With PBEsol, we obtain for orthorhombic HfTiSi (space group Fmmm) (remark: without LO-TO splitting) a highest phonon wavenumber at q = 0 (without LO–TO splitting) of 399 cm-1. Calculations on orthorhombic Ga<sub>4</sub>NP<sub>2</sub>Bi (space group Pmm2) with PET-OMAD-S (machine-learned potential) (remark: without LO-TO splitting) yield a highest phonon wavenumber at q = 0 (without LO–TO splitting) of 430 cm-1. With MACE-MPA-0 (machine-learned potential), we obtain for tetragonal ScGeS (space group P4/nmm) (remark: without LO-TO splitting) a highest phonon wavenumber at q = 0 (without LO–TO splitting) of 255 cm-1. With PET-OMat-S (machine-learned potential), we obtain for hexagonal TiCoGe (space group P-62m) (biaxially strained by +1.2% in the (0001) plane) (remark: without LO-TO splitting) a highest phonon wavenumber at q = 0 (without LO–TO splitting) of 296 cm-1. Calculations on SiCl3 (space group R-3) (at 4 GPa) with LDA (remark: without LO-TO splitting) yield a highest phonon wavenumber at q = 0 (without LO–TO splitting) of 649 cm-1. With PBEsol, we obtain for rhombohedral BSiAsN<sub>4</sub> (space group R3) (remark: without LO-TO splitting) a highest phonon wavenumber at q = 0 (without LO–TO splitting) of 1268 cm-1. Calculations on monoclinic HgNO<sub>2</sub> (space group P2<sub>1</sub>/c) (pressure: 6 GPa) with rVV10 (remark: without LO-TO splitting) yield a highest phonon wavenumber at q = 0 (without LO–TO splitting) of 1362 cm-1. With HSE06, we obtain for hexagonal BaPd (space group P6<sub>3</sub>/mmc) (remark: without LO-TO splitting) a highest phonon wavenumber at q = 0 (without LO–TO splitting) of 143 cm-1. Calculations on trigonal CaMgVI<sub>6</sub> (space group P312) (biaxially strained by +1% in the (0001) plane) with r2SCAN+D3(BJ) (remark: without LO-TO splitting) yield a highest phonon wavenumber at q = 0 (without LO–TO splitting) of 223 cm-1. With PET-OMat-S (machine-learned potential), we obtain for tetragonal ZrCoNiSi<sub>2</sub> (space group I-4m2) (+2% uniaxial strain parallel to [001]) (remark: without LO-TO splitting) a highest phonon wavenumber at q = 0 (without LO–TO splitting) of 472 cm-1. With r2SCAN, we obtain for HfRuRhGa (space group F-43m) (+1.5% biaxial strain in the (001) plane) (remark: without LO-TO splitting) a highest phonon wavenumber at q = 0 (without LO–TO splitting) of 219 cm-1. Calculations on monoclinic Li<sub>2</sub>CdI<sub>4</sub> (space group C2/m) with LC-ωPBE (remark: without LO-TO splitting) yield a highest phonon wavenumber at q = 0 (without LO–TO splitting) of 322 cm-1. Calculations on Cd2GeS4 (space group I-4) with HSE06 (remark: without LO-TO splitting) yield a highest phonon wavenumber at q = 0 (without LO–TO splitting) of 392 cm-1. Calculations on La2CdCu (space group P4/mmm) with r2SCAN (remark: without LO-TO splitting) yield a highest phonon wavenumber at q = 0 (without LO–TO splitting) of 109 cm-1. Measurements on unstrained SiS2 (bulk chain structure of edge-sharing tetrahedra, Ibam) find a highest zone-centre phonon of 630 cm⁻¹ (Raman). With HSE06+D3(BJ), we obtain for CdI2-type SiS<sub>2</sub> (+1.5% uniaxial strain parallel to [11-20]) (remark: without LO-TO splitting) a highest phonon wavenumber at q = 0 (without LO–TO splitting) of 594 cm-1. Experimentally, unstrained CsAuF6 (R-3) has a highest zone-centre phonon of 640 cm⁻¹ (powder, infrared absorption). Calculations on CsAuF6 (space group R-3m) (-0.5% biaxial strain in the (0001) plane) with PBEsol (remark: without LO-TO splitting) yield a highest phonon wavenumber at q = 0 (without LO–TO splitting) of 616 cm-1. With HSE06, we obtain for FeSi-type RuSi (space group P2<sub>1</sub>3) (-0.5% uniaxial strain parallel to [110]) (remark: without LO-TO splitting) a highest phonon wavenumber at q = 0 (without LO–TO splitting) of 462 cm-1. Calculations on tetragonal Nb<sub>2</sub>Ni<sub>4</sub>Al<sub>3</sub>Ge<sub>3</sub> (space group I4/mmm) with r2SCAN (remark: without LO-TO splitting) yield a highest phonon wavenumber at q = 0 (without LO–TO splitting) of 333 cm-1. Calculations on cubic HfRuIrGa (space group F-43m) with PBEsol (remark: without LO-TO splitting) yield a highest phonon wavenumber at q = 0 (without LO–TO splitting) of 207 cm-1. Calculations on hexagonal CaZnOS (space group P6<sub>3</sub>mc) with r2SCAN+D3(BJ) (remark: without LO-TO splitting) yield a highest phonon wavenumber at q = 0 (without LO–TO splitting) of 629 cm-1. Calculations on hexagonal Mg<sub>3</sub>PdAl<sub>3</sub>Ge<sub>2</sub> (space group P-62m) with PET-MAD-S 1.6 (machine-learned potential) (remark: without LO-TO splitting) yield a highest phonon wavenumber at q = 0 (without LO–TO splitting) of 331 cm-1. With PET-MAD-S 1.6 (machine-learned potential), we obtain for cubic MgScPtAu (space group F-43m) (remark: without LO-TO splitting) a highest phonon wavenumber at q = 0 (without LO–TO splitting) of 256 cm-1. With PBEsol, we obtain for trigonal ordered In<sub>0.5</sub>Al<sub>1.5</sub>NP (space group P3m1) (remark: without LO-TO splitting) a highest phonon wavenumber at q = 0 (without LO–TO splitting) of 682 cm-1. Calculations on cubic RhSn<sub>2</sub> (space group Fm-3m) (biaxially strained by -2% in the (001) plane) with HISS (remark: without LO-TO splitting) yield a highest phonon wavenumber at q = 0 (without LO–TO splitting) of 181 cm-1.